Calculated properties

[DFT-PBEsol] ordered Mg0.5Zn0.5O [Cm]: lowest ω_opt(Γ) (< 0 if imaginary) = 105.5 cm^-1, average ε∞ = 3.744, mean long-wavelength refractive index = 1.935
[WC] rhombohedral BaTiO3 [R3m], +1% biaxial strain in the (0001) plane: volume = 13 Å³ per atom; vs lab value: unstrained BaTiO3 (R3m): volume 12.83 Å³/atom (diffraction)
[DFT (r2SCAN)] GeSiTa [Fdd2]: longest Si bond length in the first coordination shell = 3.313 Å
[DFT-PBE] AuCuHf2Si4 [P-4m2]: near-Fermi-level density of states (DOS, window half-width ≈ 0.2 eV) = 0.388 states/eV per atom
[DFT-PBEsol] NbO8TiV2 [Cmmm]: near-Fermi-level density of states (DOS, window half-width ≈ 0.4 eV) = 0.449 states/eV per atom, spin polarisation of the electronic states near the Fermi level = 85.00 %, largest atomic spin magnetic moment = 1.294 μB
[DFT (r2SCAN)] GaSeTeTl [Amm2] (remark: doubtful: it includes the strain energy of another functional's geometry): ΔEf = -0.5 eV per atom
[DFT-PBEsol] Ag3Cu3Sn2 [P-6m2], under uniaxial strain of -2.4% in the [1-100] direction: volume = 16 Å³ per atom
[PBE+D3(BJ)] ReS8W3 [P-6m2], at a pressure of 0.5 GPa: volume = 17 Å³ per atom